mBEEF predicts that a cobalt-on-chromium substitution (Co_Cr) in Ba₂CrNbO₆ (Fm3̄m) (substitution level 1/4) (remark: not the ground state) has a calculated ε(lowest unoccupied) − ε(highest occupied) of 0.577 eV.

DFT (PBEsol) predicts that a neutral selenium-on-sulfur antisite (Se_S) in RbAg₂PS₂Se₂ (C2) (32-atom cell, chemical potentials of the pure elements) has a ΔEf of 0.31 eV.

Measurements on GeO2 (rutile, P42/mnm) find a band gap of 4.68 eV (10 K, optical absorption). RS-DDH gives alpha-PbO2-type GeO₂ (Pbcn) a calculated largest spacing between adjacent energy levels near the Fermi level of 4.645 eV and a calculated ε(lowest unoccupied) − ε(highest occupied) of 4.645 eV.

DD-r2SCANH gives a neutral oxygen vacancy (V_O) (next to 2 Bi and 2 Sc) in LaSc₂BiO₆ (Pmm2) (supercell of 30 atoms) a calculated largest spacing between adjacent energy levels near the Fermi level of 3.830 eV and a calculated ε(lowest unoccupied) − ε(highest occupied) of 3.830 eV.

r2SCAN meta-GGA gives HgZn₂S₃(110) (Cmc2₁) (7.6 Å thick film) an E_vac − E_VBM of 6.26 eV.

r2SCAN meta-GGA predicts that a lead-on-tin substitution (Pb_Sn) in kesterite-type MgCu₂SnSe₄ (substitution level 1/4) has a unit-cell parameter a of 5.777 angstrom, a c-axis length of 11.62 angstrom, an average distance from the dopant site to its 4 nearest neighbors of 2.712 angstrom and a change in cell volume per atom of 0.933 %.

SevenNet-0 (machine-learned potential) gives BaSb2AlGaO7 (R3) a polycrystalline shear wave velocity of 2.004 km/s and a Debye temperature ΘD from the average sound velocity of 254.8 K.

r2SCAN meta-GGA predicts that the (001) surface of Rh2Ni (Pmmn) (15.5 Å film) has a surface energy per unit area of 2.42 J/m^2.

DFT (PBEsol) predicts that the (001) surface of TmMnO3 (Pnma) (5.2 Å film) (remark: doubtful: the result may have an error that comes from the set-up or the analysis) has a maximum local spin moment of 2.735 μB.

DFT (PBEsol) gives a (101̄0)-cut slab of GaF₃ (thickness ≈ 7 Å, Br substituted for the outermost F) an E_vac − E_VBM of 7.88 eV.

r2SCAN meta-GGA predicts that a neutral tin interstitial (Snᵢ) in AgMnSnSe₄ (Imma) (supercell of 28 atoms) has a density of states within about 0.4 eV of the Fermi energy of 0.275 states/eV per atom, a spin polarisation of the electronic states near the Fermi level of 34.96 %, a net spin magnetisation per cell of 15.46 μB and a maximum local spin moment of 4.022 μB.

mBEEF gives a neutral Cu-on-P antisite (10-fold site) in Cs3RbCu2P2 (Pm) (32-atom cell, from the pure elements) (remark: doubtful: it includes the strain energy of another functional's geometry) a ΔEf of 3.50 eV.

SCAN+rVV10 gives a ruthenium-on-silver substitution (Ru_Ag) in monoclinic Ag₂CO₃ (substitution level 1/12) a calculated ε(lowest unoccupied) − ε(highest occupied) of 0.255 eV.

DFT (PBEsol) gives Na₂Ta₂SeS₃(112̄0) (P3m1) (8.5 Å thick film) an electron work function of 3.56 eV.

HSEsol gives a silver-on-tantalum substitution (Ag_Ta) in TaIrSi (Pnma) (substitution level 1/8) a density of states within about 0.4 eV of the Fermi energy of 0.261 states/eV per atom.

HSE06 hybrid DFT gives Sc substituting for Hf in Hf2TiNbSi8 (C222) (1 in 8) an energy of substitution of 0.45 eV.

MS0 predicts that a neutral interstitial carbon atom (Cᵢ) in BaMgAu (P6̄m2) (supercell of 24 atoms) has a density of states within about 0.4 eV of the Fermi energy of 0.625 states/eV per atom.

DFT (PBEsol) predicts that AuSn(100) (Pnma) (8.7 Å thick film) has a surface energy per unit area of 0.77 J/m^2.

HSE06 hybrid DFT gives a neutral interstitial lithium atom (Liᵢ) in SnGe₅ (P6₃mc) (supercell of 48 atoms, under germanium-rich conditions) (remark: doubtful: it includes the strain energy of another functional's geometry) a ΔEf of -0.02 eV.

r2SCAN meta-GGA predicts that Zr6AuAg (I4/mmm) has a unit-cell parameter a of 4.543 angstrom and a c-axis length of 16.72 angstrom.

optB88-vdW gives Pd4Bi4Te3Se (R3) a density of states within about 0.4 eV of the Fermi energy of 0.442 states/eV per atom and a PdBiSe–PdBiTe mixing energy (P213 endmembers as reference) of 7.168 meV per atom.

r2SCAN meta-GGA gives Na₃Sr₃Sb₂Bi (P6̄2m) a CBM effective mass of 0.15 m0.

MACE-MPA-0 (machine-learned potential) predicts that Ta₃Nb₂VN₃ (Cm) has a polycrystalline shear wave velocity of 2.980 km/s and a Debye temperature ΘD from the average sound velocity of 421.2 K.

r2SCAN meta-GGA predicts that a carbon-on-nitrogen substitution (C_N) (site 5 of 7) in Al₃B₄N₇ (R3m) (dopant: C, 14.3%) has a unit-cell parameter a of 2.800 angstrom, a c-axis length of 49.28 angstrom, a d_avg (doped site to nearest atom) of 1.584 angstrom and a change in cell volume per atom of 1.476 %.